DFT results

Crystal  Space group  Case  experiment  Theory  Calculated minimum direct band gap [eV]
In2BAlN4  I-4  biaxial ε∥ = -2%, (001) plane  -  DFT (PBEsol)  1.634
ordered GeS0.5Te0.5  Cm  biaxial ε∥ = +2%, (001) plane  -  GW (G0W0 from PBE)  0.840
TiO2(B)  -  2 GPa  TiO2 (anatase, I41/amd) at ambient pressure: smallest direct gap = 3.5 eV  hybrid DFT (HSE06)  4.542
alpha-Si3N4  -  -  optical gap = 5.6 eV (powder, diffuse reflectance edge)  HSE06@PBE  6.164
1T-HfS2  -  -  -  GW (G0W0 from PBE)  2.840
In6WO12  R-3  biaxial ε∥ = -1.5%, (0001) plane  -  HSE06@PBE  3.795
NbCl5  I4/m  -  NbCl5 (C2/m): band gap = 2.7 eV  PBE+rVV10L  1.741
K2LaScTe4  C2/m  -  -  DFT (PBEsol)  1.127
ordered In0.5Al0.5Sb  P3m1  (0001) plane strained biaxially by -1.5%, remaining dimensions unchanged  -  DFT (PBEsol)  0.528
HfGeSi2O8  P3m1  -  -  DFT (PBEsol)  4.345
ordered In0.5Ga0.5N  P3m1  -  In0.5Ga0.5N (alloy, wurtzite, P63mc): band gap = 1.75 eV (film, 295 K, optical absorption)  GW (G0W0 from PBE)  0.923
B4P2AsSb  Pmm2  +2% uniaxial strain along [001], other dimensions held  -  PBEsol0  2.208
Li2La2Ti3O10  I4/mmm  at 12 GPa  Li2La2Ti3O10 (I4/mmm) at ambient pressure: band gap = 3.64 eV (powder)  PBEsol+U  2.610
TiSi2O6  C2  biaxial ε∥ = -2%, (001) plane  -  hybrid DFT (HSE06)  6.104
YSc2InN4  Pmm2  +2% biaxial strain in the (001) plane, other dimensions held  -  rSCAN  1.148
cubic BaTiO3  Pm-3m  +0.75% shear strain between [110] and [001]  unstrained BaTiO3 (Pm-3m): band gap = 3.41 eV (thermal gap from high-temperature equilibrium conductivity (above 600 C), conductivity minimum vs PO2)  revTPSS  1.904
LaYTa2O8  C2  -  -  HSE06@PBE  5.998
Ga5AlP6  C222  biaxial ε∥ = +2.4%, (001) plane  -  DFT (PBEsol)  1.217
Li2TaNbO6  R3  uniaxial strain ∥ [0001]: -2.25%  -  HSE06@PBE  5.564
ordered Hf0.5Ti0.5O2  P2/c  uniaxial strain ∥ [001]: +0.5%  -  DFT (PBE)  3.081
B6N5Sb  R32  -  -  DFT (LDA)  0.784
NaPS3  C2/m  -  -  rev-vdW-DF2  2.068
Si4C3Ge  P6_3mc  under uniaxial strain of -4.5% in the [0001] direction, other dimensions fixed  -  hybrid DFT (HSE06)  0.342
AlPO4  I-4  -  -  GW (G0W0 from LDA)  9.084
Hf2SnSiO8  I-4m2  uniaxial strain ∥ [110]: -1.2%  -  DFT (r2SCAN)  4.205
GeSiN2O  P2_1  (100) plane strained biaxially by +3%, remaining dimensions unchanged  -  GLLB-SC  5.077
GaSe  -  2D form, uniaxial strain εxx = +0.5%, x ∥ shortest lattice vector  -  HSE06@PBE  2.842
alpha-cristobalite SiO2  P4_12_12  -  SiO2 (P42/mnm): optical gap = 8.75 eV (single crystal, 290 K, optical absorption threshold)  DFT (PBE)  6.927
InSe  -  2D form, ε_biax = -0.5% in plane  -  r2SCAN+D4  2.177
SnSiO3  -  2D form  -  HSE06@PBE  4.904
ordered W0.25Mo0.75S2  Imm2  (010) plane strained biaxially by +1.6%, remaining dimensions unchanged  -  vdW-DF-cx  1.281
MgCdO2  P4/nmm  -  -  rev-vdW-DF2  1.427